Computed values

Q: What does PBE+D3(BJ) give for a neutral vacant nitrogen site (next to 2 Ge and 2 Si) in Si₂GeN₄ in Imma, orthorhombic (28-atom simulation cell, with respect to the elemental phases) (remark: doubtful: it includes the strain energy of another functional's geometry)?
A: The formation enthalpy is 3.90 eV.

Q: What does SevenNet-0+D3(BJ) (machine-learned potential) give for a neutral vacant hydrogen site in LiF₂H in R-3m, rhombohedral ((0001) biaxial strain ε = -2% (indexed on the ordered crystal's axes), 32 atoms per cell, elemental reference states)?
A: The formation enthalpy is 2.57 eV.

Q: What does PBEsol give for the (0001) face of hcp Li (7.6 Å slab) (remark: doubtful: it includes the strain energy of another functional's geometry)?
A: The surface energy σ is 0.55 J/m^2.

Q: What does LAK give for 2H-CdI₂?
A: The harmonic mean of the directional hole effective masses is 0.688 m₀.

Task: estimate the PET-OMat-S (machine-learned potential) result for Zr6CN5 in P-3m1.
Answer: arithmetic mean of the Voigt and Reuss shear moduli 135.1 GPa, E_VRH 339.7 GPa, elastic stiffness c11 407.7 GPa, elastic stiffness c12 136.4 GPa, elastic stiffness c13 156.7 GPa and elastic stiffness c33 380.4 GPa

Q: What does PBE give for WTi3C4 in R-3m?
A: The cell length a is 3.065 Å and the cell parameter along the c axis is 30.18 Å.

Q: What does PBEsol give for a neutral vacant lead site (next to 1 S and 5 Te) in Pb₃STe₂ in I4/mmm, tetragonal (30-atom simulation cell)?
A: The average outward movement of the atoms coordinating the defect site is -0.046 Å and the maximum host-atom displacement is 0.258 Å.

Q: What does r2SCAN give for a neutral vacant sulfur site in marcasite FeS₂ in Pnnm, orthorhombic (Fe-rich case, periodic cell with 24 atoms)?
A: The formation enthalpy is 2.44 eV.

Task: estimate the HSE06@PBE result for the (0 1 0) face of demicheleite-(I) (BiSI) (8.3 Å slab).
Answer: E_vac − E_CBM 3.71 eV
Measurements on BiSI (Pnma) find an electron affinity of 4.3 eV (film, nanostructure, UPS ionisation energy minus optical gap).

Task: estimate the PBE result for C15 NaAu₂.
Answer: DOS within ~0.4 eV of E_F 0.258 states/eV per atom

Task: estimate the HSE06@PBE result for ordered Si₀.₅Ge₀.₅ in R-3m, rhombohedral.
Answer: calculated smallest valence-to-conduction band gap at the same k-point 0.982 eV

Task: estimate the PBE result for a nanosheet of 3R-WS₂ (1L).
Answer: E_vac − E_CBM 3.75 eV

Q: What does PBE+D3(BJ) give for 2H-SnS₂ in P-3m1, trigonal?
A: The mean atomic volume is 22.4 Å³ per atom.

Task: estimate the PBE result for the (1 0 0) face of strontium zirconium tin oxide (Sr₂ZrSnO₆) in I4/m, tetragonal (11.6 Å slab).
Answer: E_vac − E_CBM 3.22 eV

Q: What does PET-OMat-S (machine-learned potential) give for a neutral vacant lithium site in ordered Na₀.₂₅Li₀.₇₅H in Pm-3m, cubic (32-atom simulation cell, with respect to the elemental phases)?
A: The formation enthalpy is 2.00 eV.

Q: What does PBEsol give for Sb substituting for S in zinc-blende ZnS in F-43m (1 in 16)?
A: The cell length a is 5.402 Å, the mean dopant–neighbour distance over the 4 closest atoms is 2.526 Å and the relative change in volume per atom is 2.442 %.

Q: What does PBE give for the (1 0 1) face of yttrium cobalt boride (YCo₂B₂) in I4/mmm, tetragonal (6.6 Å slab)?
A: The vacuum work function is 4.82 eV.

Task: estimate the HSEsol result for GaAlNP in R3m, rhombohedral.
Answer: calculated E_g 0.00 eV

Task: estimate the PBEsol result for the (100) surface of orthorhombic TiNiSi in Pnma (9.2 Å film).
Answer: DOS within ~0.2 eV of E_F 0.687 states/eV per atom

Q: What does optB88-vdW give for the (110) surface of TiMoN in I41md (4.4 Å film) (remark: doubtful: it includes the strain energy of another functional's geometry)?
A: The surface energy σ is 2.92 J/m^2.

Q: What does PBE give for a neutral indium-on-antimony antisite defect (site 1 of 6) in indium gallium aluminum antimonide (In₂Ga₃AlSb₆) in P1, triclinic (24-atom simulation cell, with respect to the elemental phases) (remark: doubtful)?
A: The formation enthalpy is 1.14 eV.

Task: estimate the PBE result for the (1 0 0) face of CsFe₂SiAs in I4mm, tetragonal (3.7 Å slab) (remark: doubtful: it includes the strain energy of another functional's geometry).
Answer: surface energy σ 0.90 J/m^2

Q: What does r2SCAN+D3(BJ) give for the (11-20) surface of Al2CS in R3m (10.4 Å film)?
A: The E_vac − E_CBM is 3.67 eV.

Task: estimate the revTPSS result for a neutral sulfur-on-molybdenum antisite defect in MoVS₃Te in P3m1, trigonal (24-atom simulation cell, with respect to the elemental phases) (remark: doubtful: it includes the strain energy of another functional's geometry).
Answer: formation enthalpy 4.37 eV